DFT results

When sulvanite-type Cu3TaTe4 is calculated with r2SCAN+rVV10, the electron density-of-states effective mass is 2.35 m0, the minimum directional electron effective mass is 1.00 m0, the electron effective mass in the heaviest direction is 1.00 m0, the energy separation to the next conduction band at the CBM is 0.52 eV, the m*_DOS,h is 1.19 m0 and the effective hole mass mh* along the direction of smallest mass is 0.57 m0.
When LiAgPdCl6 (lithium silver palladium chloride) [P312] is calculated with r2SCAN, the electron density-of-states effective mass is 1.448 m0, the minimum directional electron effective mass is 0.976 m0, the electron effective mass in the heaviest direction is 1.007 m0, the energy separation to the next conduction band at the CBM is 0.34 eV, the m*_DOS,h is 1.502 m0 and the effective hole mass mh* along the direction of smallest mass is 0.929 m0.
We ran r2SCAN on β-SbO2 [C2/c] and found that its electron density-of-states effective mass is 1.62 m0, its minimum directional electron effective mass is 0.49 m0, its electron effective mass in the heaviest direction is 4.09 m0, its energy separation to the next conduction band at the CBM is 1.33 eV, its m*_DOS,h is 3.72 m0 and its effective hole mass mh* along the direction of smallest mass is 0.82 m0.
When alpha-PbO2-type GeO2 is calculated with r2SCAN, the electron density-of-states effective mass is 0.248 m0, the minimum directional electron effective mass is 0.241 m0, the electron effective mass in the heaviest direction is 0.261 m0, the smallest direct gap between the first and second conduction bands near the band edge is 3.95 eV, the m*_DOS,h is 4.824 m0 and the effective hole mass mh* along the direction of smallest mass is 0.918 m0.
When Sn(SCN)2 [P-1] is calculated with r2SCAN+rVV10, the electron density-of-states effective mass is 1.87 m0, the minimum directional electron effective mass is 0.74 m0, the electron effective mass in the heaviest direction is 5.62 m0, the energy separation to the next conduction band at the CBM is 0.68 eV, the m*_DOS,h is 2.61 m0 and the effective hole mass mh* along the direction of smallest mass is 0.44 m0.
We ran r2SCAN+D4 on 3R-MoSe2 [R3m] and found that its electron density-of-states effective mass is 4.03 m0, its minimum energy separation to the next conduction band for states near the CBM is 0.71 eV, its minimum directional electron effective mass is 0.57 m0, its electron effective mass in the heaviest direction is 3.70 m0, its energy separation to the next conduction band at the CBM is 1.28 eV and its m*_DOS,h is 0.91 m0. When MoSe2 (1H monolayer, P63/mmc) is measured, the electron mass is 0.8 m_e (monolayer, temperature dependence of Shubnikov-de Haas oscillation amplitude).
When MnSe (manganese selenide) [P63/mmc] is calculated with r2SCAN+rVV10, the electron density-of-states effective mass is 1.69 m0, the minimum directional electron effective mass is 0.75 m0, the electron effective mass in the heaviest direction is 0.92 m0, the energy separation to the next conduction band at the CBM is 0.27 eV, the m*_DOS,h is 0.81 m0 and the effective hole mass mh* along the direction of smallest mass is 0.47 m0.
We ran r2SCAN+rVV10 on LiCrS2 (lithium chromium sulfide) [P-3m1] and found that its electron density-of-states effective mass is 3.20 m0, its minimum directional electron effective mass is 1.03 m0, its electron effective mass in the heaviest direction is 3.83 m0, its energy separation to the next conduction band at the CBM is 0.09 eV, its m*_DOS,h is 3.88 m0 and its effective hole mass mh* along the direction of smallest mass is 1.06 m0.
When 1T-Sc2CCl2 is calculated with r2SCAN+rVV10, the electron density-of-states effective mass is 2.00 m0, the minimum directional electron effective mass is 0.44 m0, the electron effective mass in the heaviest direction is 3.14 m0, the energy separation to the next conduction band at the CBM is 3.11 eV, the m*_DOS,h is 4.07 m0 and the effective hole mass mh* along the direction of smallest mass is 1.29 m0.
When MgMn2As2 (magnesium manganese arsenide) [P-3m1] is calculated with r2SCAN, the electron density-of-states effective mass is 3.13 m0, the minimum directional electron effective mass is 1.18 m0, the electron effective mass in the heaviest direction is 1.22 m0, the energy separation to the next conduction band at the CBM is 0.66 eV, the m*_DOS,h is 1.41 m0 and the effective hole mass mh* along the direction of smallest mass is 0.31 m0.
We ran r2SCAN+rVV10 on LiGeBr3 [R3c] and found that its electron density-of-states effective mass is 4.68 m0, its minimum directional electron effective mass is 0.82 m0, its electron effective mass in the heaviest direction is 1.08 m0, its energy separation to the next conduction band at the CBM is 0.46 eV, its m*_DOS,h is 0.73 m0 and its effective hole mass mh* along the direction of smallest mass is 0.74 m0.
When Cs2AgAuCl6 (cesium silver gold chloride) [I4/mmm] is calculated with r2SCAN, the electron density-of-states effective mass is 3.551 m0, the minimum directional electron effective mass is 0.50 m0, the energy separation to the next conduction band at the CBM is 3.93 eV, the m*_DOS,h is 1.764 m0, the effective hole mass mh* along the direction of smallest mass is 0.543 m0 and the largest principal effective mass of holes is 0.981 m0.
When Tl4GeO4 [I-4] is calculated with r2SCAN, the electron density-of-states effective mass is 2.78 m0, the minimum directional electron effective mass is 0.38 m0, the electron effective mass in the heaviest direction is 1.79 m0, the energy separation to the next conduction band at the CBM is 0.77 eV, the m*_DOS,h is 2.45 m0 and the effective hole mass mh* along the direction of smallest mass is 1.56 m0.
When PTeI [P3m1] is calculated with r2SCAN, the electron density-of-states effective mass is 1.31 m0, the minimum directional electron effective mass is 0.29 m0, the electron effective mass in the heaviest direction is 0.55 m0, the energy separation to the next conduction band at the CBM is 0.73 eV, the m*_DOS,h is 2.64 m0 and the effective hole mass mh* along the direction of smallest mass is 0.39 m0.
When NaSnP (sodium tin phosphide) [P63mc] is calculated with r2SCAN, the electron density-of-states effective mass is 1.088 m0, the minimum directional electron effective mass is 0.263 m0, the electron effective mass in the heaviest direction is 0.495 m0, the energy separation to the next conduction band at the CBM is 0.99 eV, the m*_DOS,h is 2.714 m0 and the effective hole mass mh* along the direction of smallest mass is 0.18 m0.
When NiCr2Se3S [Cm] is calculated with r2SCAN, the electron density-of-states effective mass is 2.32 m0, the minimum directional electron effective mass is 1.05 m0, the electron effective mass in the heaviest direction is 3.19 m0, the energy separation to the next conduction band at the CBM is 0.31 eV, the m*_DOS,h is 1.43 m0 and the effective hole mass mh* along the direction of smallest mass is 0.52 m0.